Calculated properties

PW91 predicts that HfSiC₂(112̄0) surface (P3m1) (6.7 Å thick layer) has an ionization potential of 3.8 eV.

LDA gives a (001) film of HfC (about 12 Å thick, with V for the outermost Hf) (remark: doubtful) an electronic density of states near the Fermi level (within about 0.2 eV) of 0.228 states/eV per atom.

GGA-PBE predicts that HfTiN2 (P-6m2) has a volume per atom of 11 Å³/atom.

PET-OMat-S (machine-learned potential) gives Hf3P2Se3 (P-62m) a volume per atom of 21 Å³/atom.

HSE06@PBE predicts that rubidium substituting for cesium in Cs₂LiIrC₆N₆ (Fm3̄m) (substituted fraction x = 1/4) has a calculated largest energy gap near the Fermi level of 6.437 eV and a calculated HOMO-LUMO energy gap ΔEHL of 6.437 eV.

r²SCAN predicts that Ni3Sn3Bi (Cm) has an enthalpy of formation of -0.1 eV atom⁻¹.

GGA-PBEsol gives silicon substituting for arsenic in Na₃AsS₄ (I4̄3m) (substituted fraction x = 1/4) a ΔE_sub of -1.0 eV.

GGA-PBEsol gives AlTaO₄(001) surface (C2/m) (18.4 Å thick layer) a surface energy σ of 0.9 J/m².

HSE06@PBE predicts that ordered GaP₀.₂₅As₀.₂₅Sb₀.₅(010) surface (Cm) (6.2 Å thick layer) has an ionization potential of 5.2 eV.

PBE+D3(BJ) predicts that HfNbS₄ (P2/m) has a lattice constant a of 5.727 Å, a b-axis lattice constant of 3.441 Å, a c-axis lattice parameter of 5.994 Å, a density ρ of 5.618 g/cm³, an avg. NN distance rNN of 2.484 Å and a conventional unit cell angle β of 90.24 deg.

PET-MAD-S 1.6 (machine-learned potential) predicts that a neutral Al vacancy (site 5 of 5) in NbMoAl10 (P312) (36-atom cell, from the pure elements) has a ΔEf of 1.8 eV.

GGA-PBEsol predicts that In₂GaP₃(010) surface (Imm2) (6.1 Å thick layer) has a surface energy σ of 0.8 J/m².

GGA-PBE gives magnesium substituting for silver in AgTa₂Sb₃ (P4̄m2) (substituted fraction x = 1/4) (remark: doubtful: it includes the strain energy of another functional's geometry) a ΔE_sub of -0.4 eV.

GGA-PBE gives Sc3In2GaN6 (C2) a volume per atom of 12 Å³/atom.

PBE0@PBE predicts that the (110) surface of AlN (Fm-3m) (22.9 Å film) has a calculated direct band gap of 3.198 eV. Experiment gives AlN (F-43m) a smallest direct gap of 5.93 eV (film, spectroscopic ellipsometry).

GGA-PBEsol predicts that Ti₂ZnSi(110) surface (Pmmm) (8.9 Å thick layer) has a calculated E_gap of 0.0 eV.